Calculated properties

Q: What does r2SCAN+D3(BJ)-ATM give for trigonal MgBeZn$_{2}$Te$_{4}$ [P3m1]?
A: The lowest optical phonon at the zone centre (negative if imaginary) is 33.34 cm⁻¹, the mean electronic relative permittivity is 6.732, the long-wavelength refractive index (mean over directions) is 2.595 and the birefringence (extraordinary less ordinary index) is 0.005.

Task: estimate the MACE-MPA-0 (machine-learned potential) result for Sc2Ni2Zn [Immm].
Answer: shear modulus (Hill average) 33.88 GPa, Young's modulus (Hill average) 90.85 GPa, Poisson's ratio (Hill average) 0.341, longitudinal speed of sound in a polycrystal 4.993 km/s, transverse speed of sound in a polycrystal 2.455 km/s and elastic Debye temperature 325.0 K

Task: estimate the HSE result for orthorhombic Lu$_{2}$Mn$_{3}$NiGe$_{4}$ [C222].
Answer: density of states within about 0.2 eV of the Fermi level 0.311 states/eV per atom, spin polarisation near the Fermi level -39.24 % and largest spin moment on one atom 4.131 μB

Task: estimate the GW (G0W0 from r2SCAN) result for KAuS [Cmcm].
Answer: calculated band gap 3.31 eV

Task: estimate the HISS result for tetragonal Ti$_{4}$RuPd [P4/mmm] (-2% biaxial strain in the (001) plane).
Answer: volume 15.1 Å³/atom

Q: What does GGA-PBEsol give for monoclinic ordered Cs$_{1.5}$Rb$_{0.5}$AuAs$_{0.5}$P$_{0.5}$ [Pm] (on the lattice of Cs3KAu2AsP) (remark: doubtful)?
A: The mean electronic relative permittivity is 7.493 and the long-wavelength refractive index (mean over directions) is 2.737.

Task: estimate the PBEsol+SOC result for tetragonal Ti$_{2}$Ru$_{3}$Al [P4/mmm].
Answer: calculated band gap 0.00 eV

Q: What does HSE give for foordite (SnNb$_{2}$O$_{6}$) (-4.5% biaxial strain in the (001) plane)?
A: The calculated band gap is 2.39 eV.
Measurements on unstrained SnNb2O6 (C2/c) find a band gap of 2.4 eV.

Task: estimate the GGA-PBEsol result for monoclinic In$_{4}$Al$_{3}$P$_{6}$As [Cm].
Answer: hole mass (harmonic mean over directions) 0.224 m_e, shear modulus (Hill average) 36.62 GPa, Young's modulus (Hill average) 94.16 GPa, Poisson's ratio (Hill average) 0.286 and Vickers hardness (empirical estimate) 5.530 GPa

Task: estimate the DFT-LDA result for rhombohedral Hf$_{2}$Cu$_{3}$Ga [R$\bar{3}$m].
Answer: density of states within about 0.2 eV of the Fermi level 1.404 states/eV per atom and largest spin moment on one atom 0.001 μB

Task: estimate the GGA-PBEsol result for TaMoSiC3 [P3m1].
Answer: lowest optical phonon at the zone centre (negative if imaginary) 76.81 cm⁻¹

Q: What does GGA-PBEsol give for cubic Sr$_{2}$Ir [Fm$\bar{3}$m]?
A: The density of states within about 0.2 eV of the Fermi level is 0.877 states/eV per atom, the mean Fermi velocity is 3.619 10⁵ m/s, the shear modulus (Hill average) is 17.44 GPa, the Young's modulus (Hill average) is 46.02 GPa, the elastic constant C11 is 93.41 GPa and the elastic constant C12 is 17.01 GPa.

Q: What does HSEsol give for tetragonal MgScTa [I4mm]?
A: The calculated band gap is 0.00 eV.

Q: What does PET-OMat-S+D3(BJ) (machine-learned potential) give for tetragonal CsMgP [P4/nmm]?
A: The volume is 28.1 Å³/atom.

Task: estimate the r²SCAN result for cubic ordered Cs$_{0.5}$Rb$_{0.5}$VN$_{2}$ [F$\bar{4}$3m].
Answer: highest zone-centre vibration of the computed cell 1061 cm⁻¹

Task: estimate the HSE result for BeZnGeTe4 [I-4].
Answer: volume 28.7 Å³/atom

Q: What does r²SCAN give for trigonal SnGe$_{2}$ [P$\bar{3}$m1] (+0.5% biaxial strain in the (0001) plane)?
A: The lattice constant a is 4.254 Å, the lattice constant c is 10.36 Å, the density is 5.401 g/cm³, the mean distance to the nearest neighbour is 2.516 Å, the shortest distance from Ge to its first shell of neighbours is 2.461 Å and the longest distance from Ge to its first shell of neighbours is 2.625 Å.

Task: estimate the GGA-PBEsol result for rhombohedral InLaTe$_{2}$ [R3m].
Answer: elastic Debye temperature 149.8 K

Task: estimate the GLLB-SC result for monoclinic RuPSe [P2$_{1}$/c] (+2.25% biaxial strain in the (001) plane).
Answer: calculated smallest direct gap 1.013 eV

Q: What does SG4 give for orthorhombic MgRuGa [Pmmm]?
A: The lowest optical phonon at the zone centre (negative if imaginary) is 142.1 cm⁻¹.

Task: estimate the DFT-LDA result for rhombohedral Sr$_{2}$HgI$_{4}$ [R$\bar{3}$m].
Answer: lowest optical phonon at the zone centre (negative if imaginary) 23.60 cm⁻¹

Task: estimate the r²SCAN result for beta-Y$_{2}$Si$_{2}$O$_{7}$ [C2/m] (-1% biaxial strain in the (001) plane).
Answer: lattice constant a 6.815 Å, lattice constant b 8.901 Å, lattice constant c 4.782 Å, density 4.042 g/cm³, mean distance to the nearest neighbour 1.737 Å and shortest distance from Y to its first shell of neighbours 2.236 Å
Experiment gives Y2Si2O7 (C2/m) a = 6.873, b = 8.97, c = 4.718 Å (298 K, on the paper's own axes). Experiment gives unstrained Y2Si2O7 (keiviite, monoclinic, thortveitite group, C2/m) a density of 4.05 g/cm³.

Task: estimate the HSEsol result for tetragonal LiAgAl$_{2}$Se$_{4}$ [I$\bar{4}$].
Answer: volume 23.3 Å³/atom

Task: estimate the GW (G0W0 from r2SCAN) result for tetragonal ordered Cs$_{0.5}$Li$_{0.5}$I [P4/nmm] (+3% uniaxial strain along [001], other dimensions held).
Answer: calculated band gap 5.52 eV